First-principles data

Formula, Symmetry, Case, Functional, Result, observed
Ga4NP3, No. 156, uniaxially strained by +2% along [1-100], r2SCAN, cell length a 3.745 angstrom; length of lattice vector c 12.12 angstrom; density ρ 4.412 g/cm3; mean nearest-neighbour (NN) spacing 2.204 angstrom; d_min(N–first shell) 1.960 angstrom; longest N bond length in the first coordination shell 2.294 angstrom, -
ZrMn6Ge6, P6/mmm, spins parallel, PBEsol, cell length a 5.044 angstrom; length of lattice vector c 8.021 angstrom; density ρ 8.047 g/cm3; mean nearest-neighbour (NN) spacing 2.509 angstrom, "ZrMn6Ge6 (P6/mmm): a = 5.155, c = 8.126 Å (powder, X-ray diffraction)"
InB3N3P, No. 38, pressure: 4 GPa, PBEsol, cell length a 2.595 angstrom; lattice constant b 8.286 angstrom; length of lattice vector c 9.592 angstrom; density ρ 3.547 g/cm3; mean nearest-neighbour (NN) spacing 1.558 angstrom; d_min(In–first shell) 2.193 angstrom, -
Zr6FeBi2, No. 189, -, r2SCAN, cell length a 7.926 angstrom; length of lattice vector c 3.653 angstrom; density ρ 8.533 g/cm3; mean nearest-neighbour (NN) spacing 2.854 angstrom, "a = 7.863, c = 3.717 Å (hexagonal Zr6CoAl2-type, 300 K, powder XRD)"
KTlCdSnTe4, No. 23, -, r2SCAN, cell length a 7.345 angstrom; lattice constant b 8.618 angstrom; length of lattice vector c 8.693 angstrom; density ρ 5.946 g/cm3; mean nearest-neighbour (NN) spacing 3.012 angstrom, -
LuFeSi, No. 62, -, PBEsol, cell length a 6.661 angstrom; lattice constant b 4.100 angstrom; length of lattice vector c 6.703 angstrom; density ρ 9.395 g/cm3; mean nearest-neighbour (NN) spacing 2.472 angstrom; minimum pair distance r_min around Fe sites 2.335 angstrom, -
LaY3Hf4O14, No. 166, -, HSE06, cell length a 7.425 angstrom; length of lattice vector c 18.18 angstrom; density ρ 7.710 g/cm3; mean nearest-neighbour (NN) spacing 2.116 angstrom; d_min(Y–first shell) 2.240 angstrom; longest Y bond length in the first coordination shell 2.538 angstrom, -
AlGaNAs, No. 25, "Pmm2 chemical order, 44% hetero-pairs", r2SCAN, cell length a 3.559 angstrom; lattice constant b 3.589 angstrom; length of lattice vector c 15.08 angstrom; density ρ 4.801 g/cm3; mean nearest-neighbour (NN) spacing 2.105 angstrom, -